cubic Co1 Ge2 [No. 225] was studied in linear response in r2SCAN, where its electron-phonon coupling λ equals 0.56.
Within linear response in r2SCAN, orthorhombic La5 O2 Zn2 [No. 46] is found to have an electron-phonon coupling λ of 0.517.
cubic Al3 Sc4 Zn1 [No. 229] (spin-orbit: if heavy) was studied in linear response in r2SCAN, where its electron-phonon coupling λ equals 0.17.
Within linear response in r2SCAN, rhombohedral B1 Mg1 [No. 166] is found to have an electron-phonon coupling λ of 0.40.
orthorhombic Er1 Ge1 Pt1 [No. 62] was studied in linear response in r2SCAN, where its electron-phonon coupling λ equals 0.50.
Y3C [Immm] was studied in linear response in r2SCAN, where its electron-phonon coupling λ equals 0.67.
Within linear response in r2SCAN, monoclinic C3 Mo2 Ti2 [No. 12] is found to have an electron-phonon coupling λ of 0.35.
In experiments on Cd (P63/mmc), the electron–phonon coupling constant is 0.38 (by McMillan's formula, inverted McMillan formula from Tc and the Debye temperature). Within linear response in PBEsol, hcp Cd [No. 194] (remark: relaxed again to a c axis 6% shorter than its try's) is found to have an electron-phonon coupling λ of 0.42.
orthorhombic La1 O3 Pd1 [No. 62] was studied in linear response in r2SCAN, where its electron-phonon coupling λ equals 1.00.
Within linear response in r2SCAN, Ti6Ge5 [Ibam] is found to have an electron-phonon coupling λ of 0.77.
Within linear response in PBEsol, monoclinic As1 Se6 Te2 [No. 12] is found to have an electron-phonon coupling λ of 0.57.
Within linear response in r2SCAN, tetragonal N5 Ti4 [No. 87] is found to have an electron-phonon coupling λ of 0.99.
LaMgAl3 [I4mm] (spin-orbit: if heavy) was studied in linear response in r2SCAN, where its electron-phonon coupling λ equals 0.35.
Within linear response in r2SCAN, cubic Ca [No. 229] is found to have an electron-phonon coupling λ of 0.20.
Within linear response in r2SCAN, monoclinic O5 Sc6 [No. 12] is found to have an electron-phonon coupling λ of 0.74.
orthorhombic Al1 Sc2 Si1 [No. 38] was studied in linear response in r2SCAN, where its electron-phonon coupling λ equals 0.24.
Within linear response in r2SCAN, TiV5C6 [C2/m] is found to have an electron-phonon coupling λ of 0.86.
Within linear response in r2SCAN, orthorhombic La3 Os1 Si2 [No. 62] is found to have an electron-phonon coupling λ of 1.28.
Within linear response in r2SCAN, hexagonal Ni1 P2 Y2 [No. 194] is found to have an electron-phonon coupling λ of 0.23.
Within linear response in r2SCAN, FeB-type YCu is found to have an electron-phonon coupling λ of 0.40.
monoclinic Ca4 Cu1 [No. 12] was studied in linear response in r2SCAN, where its electron-phonon coupling λ equals 0.18.
trigonal Cu4 Na1 S4 [No. 164] was studied in linear response in r2SCAN, where its electron-phonon coupling λ equals 0.20.
tetragonal Cu5 S4 [No. 121] was studied in linear response in r2SCAN, where its electron-phonon coupling λ equals 0.32.
Within linear response in r2SCAN, orthorhombic Er1 Ni1 Sn1 [No. 62] is found to have an electron-phonon coupling λ of 0.394.
hexagonal Dy1 Ni1 Zn1 [No. 189] was studied in linear response in r2SCAN, where its electron-phonon coupling λ equals 0.63.
NdRu3B2 [P6/mmm] was studied in linear response in r2SCAN, where its electron-phonon coupling λ equals 0.63.
Within linear response in r2SCAN, orthorhombic Ba1 Ga3 Rh2 [No. 63] is found to have an electron-phonon coupling λ of 0.40.
YZrN2 [R-3m] (spin-orbit: if heavy) was studied in linear response in r2SCAN, where its electron-phonon coupling λ equals 0.46.
Within linear response in r2SCAN, C49-TiSi2 is found to have an electron-phonon coupling λ of 0.21.
Within linear response in r2SCAN, tetragonal Mg1 Pd1 [No. 123] is found to have an electron-phonon coupling λ of 0.22.
Within linear response in r2SCAN, Ti4CO [I41md] is found to have an electron-phonon coupling λ of 0.26.
Within linear response in r2SCAN, rhombohedral N4 Ti1 Zr3 [No. 166] is found to have an electron-phonon coupling λ of 0.83.